Simulation summary

[GGA-PBE] Pr3Ga3Ge2O10S3 in P-62c: lattice constant a = 10.208 Å, lattice constant c = 7.456 Å
[BLYP] spinel CuV2S4: lattice constant a = 10.048 Å [experimental value: a = 9.808 Å (295 K, powder X-ray diffraction)]
[PBE0] cobalt monoboride (CoB) in Pnma: lattice constant a = 5.041 Å, lattice constant b = 3.051 Å, lattice constant c = 3.854 Å [experimental value: a = 5.247, b = 3.045, c = 3.954 Å (Guinier powder XRD, on the paper's own axes)]
[PBE0] tetragonal triuranium silicide: lattice constant a = 5.892 Å, lattice constant c = 8.592 Å [experimental value: a = 6.029, c = 8.697 Å (U3Si type, body-centered tetragonal)]
[GGA-PBE] barium zinc oxysulfide (BaZnOS) in Cmcm: lattice constant a = 3.973 Å, lattice constant c = 6.163 Å [experimental value: a = 3.962, b = 12.854, c = 6.117 Å (240 K, diffraction, on the paper's own axes)]
[GGA-PBE] Mo2BC in Cmcm: lattice constant a = 3.105 Å, lattice constant b = 17.490 Å, lattice constant c = 3.069 Å
[B3LYP] rock-salt lead telluride: lattice constant a = 6.667 Å [experimental value: a = 6.46 Å (single crystal, 300 K)]
[optB86b-vdW] K3SmAs2S8 in C2/c: lattice constant a = 10.359 Å, lattice constant b = 18.586 Å, lattice constant c = 8.765 Å, cell angle β = 116.50 degrees
[HSE] orthorhombic cobalt monophosphide: lattice constant a = 5.028 Å, lattice constant b = 3.210 Å, lattice constant c = 5.499 Å [experimental value: a = 5.076, b = 3.281, c = 5.599 Å (diffraction, on the paper's own axes)]
[vdW-DF-cx] NbMn2 in P6_3/mmc: lattice constant a = 4.761 Å, lattice constant c = 7.820 Å [experimental value: a = 4.88, c = 7.98 Å (C14)]
[BLYP] B1 barium selenide: lattice constant a = 6.775 Å [experimental value: a = 6.6 Å]
[RPBE] C15 YIr2 in Fd-3m: lattice constant a = 7.622 Å [experimental value: a = 7.5 Å (diffraction)]
[B3LYP] gahnite (zinc aluminate): lattice constant a = 8.134 Å [experimental value: a = 8.1 Å (H1_1 (spinel type), diffraction)]
[r2SCANh] half-Heusler DyNiSb: lattice constant a = 6.296 Å [experimental value: a = 6.298 Å (MgAgAs type (half-Heusler))]
[r2SCAN+rVV10] 3C-SiC in F-43m: lattice constant a = 4.352 Å [experimental value: a = 4.36 Å (3C, 300 K)]
[revPBE+D3] Na2SrGeS4 in R3c: lattice constant a = 23.198 Å, lattice constant c = 6.879 Å [experimental value: a = 23.543, c = 6.946 Å (296 K, diffraction)]